| Compound | Symmetry | Functional | Formation energy [eV/atom] | experimental value |
|---|---|---|---|---|
| Tl2CeP2S7 | P21/c | DFT (PBE) | -0.75 | - |
| Th3Si2 | P4/mbm | r2SCAN+rVV10 | -0.69 | formation enthalpy = -284.9 kJ/mol (tetragonal, 298 K) |
| mullite-type Bi2Ga4O9 | - | r2SCAN+rVV10, corrected for spin-orbit coupling | -1.84 | - |
| orthorhombic PdS2 | Pbca | DFT-LDA | -0.37 | formation enthalpy = -81.2 kJ/mol (298 K) |
| jeppeite (K2Ti6O13) | C2/m | LAK | -3.24 | - |
| CrB-type ScSi | Cmcm | revPBE | -0.81 | - |
| zircon GdVO4 | - | DFT (r2SCAN) | -3.26 | - |
| SrGa2S4 | Fddd | PBE0 | -1.34 | - |
| double perovskite Ca3WO6 | - | rVV10 | -3.05 | formation enthalpy = -2930 kJ/mol (298 K, thermochemical tables) |
| WB4 | P63/mmc | HSE06, corrected for spin-orbit coupling | -0.23 | - |
| Ba3Ta2Se9 | P21/c | MS2 | -1.36 | - |
| CuSO4·5H2O | P-1 | r2SCAN+D3 | -1.13 | formation enthalpy = -2279.7 kJ/mol for CuSO4(H2O)5 (chalcanthite, 298 K) |
| CsDyZnTe3 | Cmcm | MS2 | -1.13 | - |
| spinel-type K2Cd(CN)4 | - | revTPSS | -0.08 | - |
| VOCl | Pmmn | r2SCAN+rVV10 | -2.26 | formation enthalpy = -602.5 kJ/mol (298 K) |
| pyrite-type MnTe2 | Pa-3 | B3LYP | -0.47 | formation enthalpy = -125.6 kJ/mol |